DFT results

Crystal; Space group; System; lab value; Method; Volume per atom [Å^3/atom]
hcp Sn; P63/mmc; -; Sn (I41/amd): volume 27.06 Å³/atom (298 K, diffraction); DFT-PBE; 27.6
CuO4V; Imma; -; -; DFT-PBE; 11.8
BaH2Te2Ti; Pmm2; +0.75% equibiaxial strain in (100); -; SevenNet-0 (machine-learned potential); 20.8
AgCrCs2F6; P-3m1; -; -; PBE+U; 22.0
tetragonal PbTiO3; P4mm; -; volume 12.62 Å³/atom (298 K, diffraction); DFT-PBE; 14.1
pyrochlore Y2Hf2O7; Fd-3m; -; -; MACE-MPA-0+D3(BJ) (machine-learned potential); 13.0
ordered Cd0.6Hg0.4Se; I-4m2; -; -; DFT-PBEsol; 28.6
Cd2SnGeO6; R3; at 8 GPa; -; PET-OMAD-S (machine-learned potential); 10.9